formula & symmetry & case & theory & remark & result & lab value \\
\hline
Ba2ZrNbO6 & P4/mmm & - & MACE-MPA-0 (machine-learned potential) & - & volume per atom 14.9 Å³/atom & - \\
In$_{2}$PBr & - & ultrathin sheet & PBEsol & - & electron affinity (EA) 5.33 eV & - \\
Sc3AlN4 & R-3m & +1% uniaxial strain along [11-20] & PBEsol & doubtful: the gap is so narrow that the bands may be crossed or inverted & calculated lowest direct bandgap 1.412 eV & - \\
FeCo$_{3}$ & P4/mmm & +1% biaxial strain parallel to (100) & AM05 & - & mean density of states in a window of roughly ±0.2 eV centred on E$_{F}$ 1.114 states/eV per atom; mean Fermi speed 2.949 10⁵ m/s; spin polarisation near the Fermi level -70.32 %; maximum local spin moment 2.601 Bohr magnetons & - \\
AlB$_{5}$As$_{6}$ & Amm2 & - & PBE+D3(BJ) & - & D$_{calc}$ 3.961 g/cm^3; average distance from each atom to its closest neighbor 1.979 Å; a 7.031 Å; b lattice parameter 3.452 Å; c-axis lattice parameter 18.33 Å; average distance from the As site to its first coordination shell 1.977 Å & - \\
ZrSnSSe$_{3}$ & P3m1 & -1% biaxial strain parallel to (0001) & PBE+D3(BJ) & - & strain perpendicular to the (0001) plane 0.567 % & - \\
Hf$_{3}$Mo$_{3}$CN$_{5}$ & P3m1 & - & PBE & - & D$_{calc}$ 11.34 g/cm^3; average distance from each atom to its closest neighbor 2.189 Å; a 3.169 Å; c-axis lattice parameter 15.25 Å; mean distance d$_{avg}$ of the 6 nearest atoms from the Hf site 2.240 Å & - \\
orthorhombic MgGeN$_{2}$ & - & -0.75% biaxial strain parallel to (001) & PBEsol & - & a 5.458 Å; b lattice parameter 6.570 Å; c-axis lattice parameter 5.199 Å; D$_{calc}$ 4.452 g/cm^3; average distance from each atom to its closest neighbor 1.906 Å; shortest N–neighbor distance in the first coordination shell 1.849 Å & MgGeN2 (Pna21): a = 5.502, b = 6.625, c = 5.184 Å (293 K, powder XRD, on the paper's own axes); unstrained MgGeN2 (Pna21): density = 4.41 g/cm³ (X-ray density, X-ray powder diffraction) \\
ScPb$_{2}$BiO$_{6}$ & Fm$\bar{3}$m & - & MACE-MPA-0 (machine-learned potential) & - & frequency of the lowest Γ-point optical mode (negative values denote imaginary frequencies) -181.7 1/cm & - \\
YSc$_{2}$GaN$_{4}$ & P4mm & - & PBE & - & calculated energy gap 0.33 eV & - \\
Sr$_{2}$HfTiO$_{6}$ & P4/mmm & - & PBEsol & - & a 5.640 Å; c-axis lattice parameter 4.019 Å; D$_{calc}$ 6.464 g/cm^3; average distance from each atom to its closest neighbor 2.137 Å; shortest Ti–neighbor distance in the first coordination shell 1.941 Å; d$_{max}$ from Ti to its first coordination shell 2.009 Å & - \\
Cd$_{8}$S$_{5}$Se$_{3}$ & P3m1 & - & PBE+D3(BJ) & - & CBM effective mass 0.09 m_e & - \\
SnSi2GeO8 & C2 & +2.4% uniaxial strain along [010] & PBEsol & - & d$_{max}$ from O to its first coordination shell 1.745 Å; average strain perpendicular to the loading direction -0.328 % & - \\
Fe5Co4Pd & P4/m & -2.4% uniaxial strain along [110] & EAM (force field) & - & E$_{strained}$ − E$_{unstrained}$ 2.244 meV atom⁻¹; uniaxial stress σ (positive in tension) -2.543 GPa & - \\
GaAl$_{4}$PAs$_{4}$ & R3m & +2% biaxial strain parallel to (0001) & PBE & doubtful & mean electronic dielectric constant ε$_{∞}$ 10.24; n$_{avg}$ (long-wavelength limit, mean over directions) 3.201 & - \\
LiFe$_{2}$ZnAs$_{2}$ & Pmma & - & PBEsol & - & d$_{max}$ from As to its first coordination shell 2.776 Å & - \\
SnZnS$_{2}$ & R$\bar{3}$m & +1% uniaxial deformation along [0001] & rev-vdW-DF2 & - & a 3.843 Å; c-axis lattice parameter 47.16 Å; D$_{calc}$ 4.099 g/cm^3; average distance from each atom to its closest neighbor 2.466 Å; shortest Zn–neighbor distance in the first coordination shell 2.299 Å; d$_{max}$ from Zn to its first coordination shell 2.299 Å & - \\
AgCu$_{3}$O$_{2}$ & R$\bar{3}$m & P = 4 GPa & PBE & - & calculated lowest direct bandgap 0.777 eV & - \\
21R-SiC & R3m & +1% biaxial strain in the (0001) plane & GFN1-xTB (tight binding) & - & volume per atom 11.5 Å³/atom & unstrained SiC (P3m1): volume = 10.34 Å³/atom (diffraction) \\
TaNbCN & Pm & - & PBEsol & - & volume per atom 13.3 Å³/atom & - \\
Cr6RuRhN2 & P4/mmm & - & RPBE & - & mean density of states in a window of roughly ±0.2 eV centred on E$_{F}$ 1.306 states/eV per atom & - \\
BaPbTi2O6 & I4mm & -1% biaxial strain in the (110) plane & PBEsol & doubtful: it relaxed to a cell whose proportions differ from the given one's by over 8% & E$_{strained}$ − E$_{unstrained}$ 1.691 meV atom⁻¹; average in-plane stress (tensile positive) -2.217 GPa & - \\
LaSi$_{2}$NbO$_{8}$ & I$\bar{4}$m2 & (100)-plane biaxial strain: +2.4%, cell clamped out of plane & HSE06@PBE & - & calculated lowest direct bandgap 4.112 eV & - \\
VMoSi$_{2}$ & Pmmm & - & LDA & - & volume per atom 13.2 Å³/atom & - \\
TaSiC$_{2}$ & P6$_{3}$mc & - & PBEsol & - & heat of formation 0.11 eV atom⁻¹ & - \\
orthorhombic NaOH & - & +1.5% biaxial strain parallel to (001) & PBEsol+D3(BJ) & - & harmonic mean of the directional hole effective masses 1.321 m_e & - \\
L12 Ni$_{3}$Fe & - & +3% biaxial strain parallel to (001) & EAM (force field) & - & volume per atom 10.6 Å³/atom & unstrained Ni3Fe (Pm-3m): volume = 11.14 Å³/atom (diffraction) \\
CsPt2Se3 & R-3m & - & LDA & - & harmonic mean of the directional hole effective masses 0.984 m_e & - \\
CoCu$_{2}$Al$_{3}$ & P4/mmm & - & PBEsol & - & heat of formation -0.36 eV atom⁻¹ & - \\
NbMoCN & P3m1 & P3m1 order with 25% unlike pairs & PBE & - & a 2.965 Å; c-axis lattice parameter 5.527 Å; D$_{calc}$ 8.479 g/cm^3; average distance from each atom to its closest neighbor 2.178 Å & - \\
HfTiSe$_{4}$ & P$\bar{4}$m2 & P = 2 GPa & PBEsol & - & calculated energy gap 0.00 eV & - \\
In$_{8}$P$_{5}$As$_{3}$ & Pm & - & PET-OMAD-S (machine-learned potential) & - & volume per atom 26.4 Å³/atom & - \\